Task: estimate the r2SCAN result for Heusler Co2MnSb in Fm-3m.
Answer: Fermi-surface average of v<sub>F</sub> 8.416 10⁵ m/s and largest local magnetic moment (spin contribution) 3.619 Bohr magnetons

Q: What does PBE give for SnPbLa<sub>2</sub>S<sub>6</sub> in I4/m, tetragonal?
A: The conduction-band effective mass is 0.88 m₀.

Task: estimate the MACE-MPA-0 (machine-learned potential) result for HfVO4 in Pmc21 (+1% uniaxial strain along [001]).
Answer: E<sub>strained</sub> − E<sub>unstrained</sub> 0.327 meV per atom and stress along the uniaxial loading direction (positive for tension) 0.563 GPa

Q: What does HSE06@PBE give for Al<sub>2</sub>In<sub>3</sub>BP<sub>6</sub> in Cm, monoclinic?
A: The computed E<sub>gap</sub> is 1.27 eV.

Task: estimate the HSE06@PBE result for AlY<sub>3</sub>O<sub>6</sub> in R3, rhombohedral (+1.6% (0001) biaxial strain).
Answer: computed minimum vertical band gap 6.109 eV

Q: What does PBEsol give for Sb2Ga2PAs3 in Pm?
A: The formation enthalpy is -0.06 eV/atom.

Q: What does SevenNet-0 (machine-learned potential) give for antiperovskite GaCr<sub>3</sub>N (-2.4% (001) biaxial strain)?
A: The E<sub>strained</sub> − E<sub>unstrained</sub> is 16.92 meV per atom and the mean in-plane stress (negative in compression) is -10.40 GPa.

Task: estimate the LDA result for ordered InP<sub>0.5</sub>Sb<sub>0.5</sub> in P-4m2, tetragonal.
Answer: lowest optical-branch frequency at the BZ center (negative for an imaginary mode) 48.37 cm^-1

Q: What does PBEsol give for W<sub>3</sub>GeSn<sub>5</sub> in Fmm2, orthorhombic?
A: The N(E) within ~0.2 eV of E<sub>F</sub> is 0.311 states/eV per atom.

Task: estimate the PBEsol result for RuCoNiAl6 in Imm2.
Answer: mean atomic volume 15.4 A^3/atom

Task: estimate the revPBE+D3(BJ) result for orthorhombic tridymite (silica) in C222<sub>1</sub>, orthorhombic (under uniaxial strain of +1.5% in the [010] direction) (remark: doubtful).
Answer: harmonic average of the effective mass of holes over crystal directions 2.422 m₀

Q: What does PBE0@PBE give for Y<sub>2</sub>GaInN<sub>4</sub> in P-42m, tetragonal (-0.75% (100) biaxial strain)?
A: The computed minimum vertical band gap is 2.221 eV.

Task: estimate the PBEsol0 result for ZnCdSSe in P3m1, trigonal.
Answer: computed E<sub>gap</sub> 2.31 eV
Experiment gives Cd0.5Zn0.5S0.5Se0.5 (wurtzite, P63mc) a band gap of 2.43 eV (film, 300 K, optical transmission).

Q: What does rigid-ion Morse (force field) give for ordered Sn<sub>0.75</sub>Si<sub>0.25</sub>O<sub>2</sub> in Cmmm, orthorhombic?
A: The mean atomic volume is 11.0 A^3/atom.

Task: estimate the SevenNet-0 (machine-learned potential) result for SnIn<sub>2</sub>Pd<sub>3</sub>Au<sub>3</sub> in P3m1, trigonal.
Answer: formation enthalpy -0.23 eV/atom

Task: estimate the LDA result for GeBi2In2S7 in P-3m1.
Answer: conduction-band effective mass 0.27 m₀

Task: estimate the rev-vdW-DF2 result for platinum ditelluride in P-3m1, trigonal (remark: without LO-TO splitting).
Answer: highest optical phonon frequency at Γ 164 cm^-1

Q: What does PBE give for CoAgCaAs<sub>2</sub> in I-4m2, tetragonal (-1.5% (001) biaxial strain)?
A: The N(E) within ~0.4 eV of E<sub>F</sub> is 0.689 states/eV per atom, the largest local magnetic moment (spin contribution) is 1.351 Bohr magnetons, the E<sub>strained</sub> − E<sub>unstrained</sub> is 1.176 meV per atom and the mean in-plane stress (negative in compression) is -0.688 GPa.

Q: What does PBEsol give for Al<sub>2</sub>GaSb<sub>3</sub> in I-4m2, tetragonal?
A: The B<sub>0</sub> is 53 GPa.

Task: estimate the MACE-MPA-0 (machine-learned potential) result for NaSbS2 in R-3m.
Answer: G<sub>VRH</sub> 23.47 GPa, VRH-averaged elastic modulus E 59.03 GPa, C11 79.59 GPa, C12 25.63 GPa, C13 25.51 GPa and C33 57.04 GPa

Q: What does PBE give for Ni<sub>2</sub>NBr in P-6m2, hexagonal?
A: The mean atomic volume is 12.8 A^3/atom.

Task: estimate the PBEsol result for Ag<sub>3</sub>Pd in P-6m2, hexagonal.
Answer: mean atomic volume 16.0 A^3/atom

Q: What does PBEsol give for HgZnSeTe in Pmm2, orthorhombic (+1.5% (001) biaxial strain)?
A: The computed E<sub>gap</sub> is 0.00 eV.

Q: What does PBE+U give for Al<sub>6</sub>FeBa<sub>2</sub>O<sub>12</sub> in R-3, rhombohedral?
A: The unit-cell edge length a is 8.263 Å and the lattice constant c is 16.02 Å.